Calculated properties

Sr4Sc2C in I41/amd, tetragonal by r²SCAN -> length of lattice vector a 5.493 Å, cell length c 34.08 Å, crystal density 2.922 g/cm³, average nearest-neighbor distance 2.858 Å, shortest C nearest-neighbour distance 2.663 Å, distance from C to its farthest first-shell neighbor 2.755 Å
B2 RhGa in Pm-3m, cubic by r²SCAN -> length of lattice vector a 3.006 Å, crystal density 10.55 g/cm³, average nearest-neighbor distance 2.603 Å [experiment: a = 3.01 Å (CsCl type)]
sigma-Ta2Al in P42/mnm by r²SCAN -> length of lattice vector a 9.905 Å, cell length c 5.195 Å, crystal density 12.67 g/cm³, average nearest-neighbor distance 2.655 Å, shortest Ta nearest-neighbour distance 2.580 Å, distance from Ta to its farthest first-shell neighbor 3.303 Å [experiment: a = 9.828, c = 5.232 Å (Nb2Al type), density 12.774 g/cm³ (X-ray)]
BaNiO2 in Cmcm, orthorhombic by HSE -> length of lattice vector a 5.753 Å, lattice constant b 9.138 Å, cell length c 4.788 Å, crystal density 6.016 g/cm³, average nearest-neighbor distance 2.078 Å, shortest Ni nearest-neighbour distance 1.878 Å [experiment: a = 5.73, b = 9.2, c = 4.73 Å (diffraction, on the paper's own axes)]
LaAlTiO5 in C2/c, monoclinic, biaxial ε∥ = +1.5%, (001) plane by HSE -> length of lattice vector a 6.949 Å, lattice constant b 9.075 Å, cell length c 7.101 Å, crystal density 4.779 g/cm³, average nearest-neighbor distance 1.880 Å, shortest La nearest-neighbour distance 2.318 Å
Sr2SnH8 in C2/m, monoclinic, biaxial ε∥ = -2%, (001) plane by HSE -> length of lattice vector a 9.685 Å, lattice constant b 7.385 Å, cell length c 4.642 Å, crystal density 3.191 g/cm³, average nearest-neighbor distance 2.045 Å, shortest H nearest-neighbour distance 1.776 Å
scheelite-type NaO4I, biaxial ε∥ = -1%, (001) plane by GGA-PBEsol -> length of lattice vector a 5.287 Å, cell length c 11.82 Å, crystal density 4.302 g/cm³, average nearest-neighbor distance 1.907 Å, shortest Na nearest-neighbour distance 2.481 Å, distance from Na to its farthest first-shell neighbor 2.558 Å [experiment: unstrained NaO4I (I41/a): density 4.17 g/cm³; unstrained NaO4I (scheelite type, I41/a): a = 5.32, c = 11.93 Å]
Na2CuSbS4 in Amm2, orthorhombic, biaxial ε∥ = -3%, (001) plane by r²SCAN -> length of lattice vector a 4.126 Å, lattice constant b 7.544 Å, cell length c 12.64 Å, crystal density 3.034 g/cm³, average nearest-neighbor distance 2.417 Å, shortest Cu nearest-neighbour distance 2.250 Å
CrTa4NbSi6 in P2/m by r²SCAN (remark: doubtful: two programs disagree under PBEsol) -> length of lattice vector a 6.204 Å, β (conventional cell) 90.70 degrees
BiTiF6 in R-3, rhombohedral, ε_[0001] = +0.75%, uniaxial by r²SCAN -> length of lattice vector a 5.317 Å, cell length c 15.13 Å, crystal density 4.988 g/cm³, average nearest-neighbor distance 2.013 Å, shortest Bi nearest-neighbour distance 2.280 Å, distance from Bi to its farthest first-shell neighbor 2.280 Å
ordered Hf0.5Ti0.5S2 in I-4, tetragonal by GGA-PBEsol (remark: doubtful) -> length of lattice vector a 5.540 Å
Sn7S2Se2Te3 in C2/m, monoclinic, ε_[100] = +3%, uniaxial by GGA-PBEsol -> length of lattice vector a 19.32 Å, lattice constant b 4.252 Å, cell length c 10.26 Å, crystal density 6.068 g/cm³, average nearest-neighbor distance 2.933 Å, shortest Sn nearest-neighbour distance 2.844 Å
WSe2 (tungsten diselenide) in P-6m2, hexagonal, under 8 GPa pressure by r²SCAN+rVV10 -> length of lattice vector a 3.220 Å, cell length c 6.662 Å, crystal density 9.488 g/cm³, average nearest-neighbor distance 2.506 Å, shortest distance between tungsten and a neighbouring atom 2.506 Å [experiment: WSe2 (hexagonal, P63/mmc) at ambient pressure: density 9 g/cm³]
GeSb2S4 in I-4m2, tetragonal by r²SCAN+rVV10 -> length of lattice vector a 5.439 Å, cell length c 10.76 Å, crystal density 4.636 g/cm³, average nearest-neighbor distance 2.695 Å, shortest distance between germanium and a neighbouring atom 2.666 Å
TiVO3 in R3c, rhombohedral by r²SCAN -> length of lattice vector a 5.035 Å, cell length c 14.04 Å, crystal density 4.745 g/cm³, average nearest-neighbor distance 1.952 Å
Rb2MnFeC6N6 in Fm-3m, cubic, ε_[111] = +0.5%, uniaxial by GGA-PBEsol -> length of lattice vector a 9.893 Å, crystal density 3.004 g/cm³, average nearest-neighbor distance 1.561 Å, shortest Mn nearest-neighbour distance 1.906 Å, distance from Mn to its farthest first-shell neighbor 1.906 Å, average Poisson strain -0.239 %
Ga4BN4As in R3m, rhombohedral, under 2 GPa pressure by r²SCAN+rVV10 -> length of lattice vector a 2.998 Å, cell length c 47.18 Å, crystal density 5.704 g/cm³, average nearest-neighbor distance 1.863 Å, shortest B nearest-neighbour distance 1.498 Å, distance from B to its farthest first-shell neighbor 1.498 Å
ordered Pb3CdTe0.5S0.5Se3 in I4mm, tetragonal by r²SCAN -> length of lattice vector a 6.138 Å, cell length c 24.11 Å, crystal density 7.684 g/cm³, average nearest-neighbor distance 2.906 Å
WNb2S6 in P-6m2, at 1 GPa by r²SCAN+D3(BJ) -> length of lattice vector a 3.263 Å, cell length c 18.42 Å, crystal density 5.493 g/cm³, average nearest-neighbor distance 2.442 Å, shortest S nearest-neighbour distance 2.424 Å, distance from S to its farthest first-shell neighbor 2.457 Å
Cs4Ca2Cl4IBr3 in Amm2 by HSE -> length of lattice vector a 7.718 Å, lattice constant b 7.720 Å, cell length c 18.56 Å, crystal density 3.363 g/cm³, average nearest-neighbor distance 3.080 Å, shortest Cl nearest-neighbour distance 2.726 Å
Cr3Ni in Pm-3n, cubic by GGA-PBEsol -> length of lattice vector a 4.442 Å, crystal density 8.134 g/cm³, average nearest-neighbor distance 2.287 Å
tetragonal CHN in I4mm by HSE06+D3 (remark: doubtful: two programs disagree under rVV10) -> length of lattice vector a 4.425 Å [experiment: a = 4.63, c = 4.34 Å (phase I (tetragonal, high-temperature), diffraction)]
cubic LaTiO3 in Pm-3m, at 16 GPa by r²SCAN -> length of lattice vector a 3.846 Å, crystal density 6.853 g/cm³, average nearest-neighbor distance 2.082 Å, shortest O nearest-neighbour distance 1.923 Å, distance from O to its farthest first-shell neighbor 1.923 Å, volumetric change -6.706 % [experiment: LaTiO3 (Pm-3m) at ambient pressure: a = 3.92 Å (diffraction)]
N (nitrogen) in P63/mmc, hexagonal by HSE06+D3 -> length of lattice vector a 3.667 Å, crystal density 1.076 g/cm³, average nearest-neighbor distance 1.102 Å, shortest distance between nitrogen and a neighbouring atom 1.102 Å [experiment: a = 4.03, c = 6.59 Å (hexagonal, 39 K), density 0.987 g/cm³ (hexagonal, 40 K, X-ray)]
C20H8Cl4N2 in P21/c, monoclinic, under 1 GPa pressure by r²SCAN+D3(BJ) -> length of lattice vector a 3.738 Å, lattice constant b 11.93 Å, cell length c 16.78 Å, crystal density 1.873 g/cm³, average nearest-neighbor distance 1.273 Å, shortest Cl nearest-neighbour distance 1.715 Å
ordered Al0.25Ga0.75P0.5As0.5 in Cm, monoclinic, under 2 GPa pressure by r²SCAN -> length of lattice vector a 12.95 Å, lattice constant b 3.903 Å, cell length c 6.756 Å, crystal density 4.426 g/cm³, average nearest-neighbor distance 2.368 Å, shortest Al nearest-neighbour distance 2.371 Å
FeTe3 in P21/m by rev-vdW-DF2 -> length of lattice vector a 6.255 Å, lattice constant b 3.519 Å, cell length c 9.385 Å, crystal density 7.381 g/cm³, average nearest-neighbor distance 2.630 Å, β (conventional cell) 107.2 degrees
Ti7GaN2 in Fm-3m, cubic by r²SCAN -> length of lattice vector a 8.255 Å, crystal density 5.111 g/cm³, average nearest-neighbor distance 2.235 Å
Pd2Au3CoIn3 in P-62m, hexagonal, under 5 GPa pressure by r²SCAN -> length of lattice vector a 7.681 Å, cell length c 2.958 Å, crystal density 13.26 g/cm³, average nearest-neighbor distance 2.730 Å, average of the 11 shortest interatomic distances from the Co site 2.748 Å
MnFe3Ni12 in P4/mmm, tetragonal, ε_[110] = +0.5%, uniaxial by GGA-PBEsol -> length of lattice vector a 3.504 Å, cell length c 13.93 Å, crystal density 8.994 g/cm³, average nearest-neighbor distance 2.458 Å, shortest Ni nearest-neighbour distance 2.448 Å, distance from Ni to its farthest first-shell neighbor 2.496 Å
SeBr3 in Cm, monoclinic, under 3 GPa pressure by HSE06+D3 -> length of lattice vector a 6.377 Å, lattice constant b 10.85 Å, cell length c 6.726 Å, crystal density 4.835 g/cm³, average nearest-neighbor distance 2.445 Å, shortest Br nearest-neighbour distance 2.361 Å
stannite Cu2HgSnSe4, biaxial ε∥ = -1.2%, (001) plane by r²SCAN -> length of lattice vector a 5.798 Å, cell length c 11.67 Å, crystal density 6.454 g/cm³, average nearest-neighbor distance 2.466 Å, shortest Hg nearest-neighbour distance 2.679 Å, distance from Hg to its farthest first-shell neighbor 2.679 Å [experiment: unstrained Cu2HgSnSe4 (tetragonal, I-42m): a = 5.818 Å, density 6.514 g/cm³ (calculated from lattice parameters, X-ray)]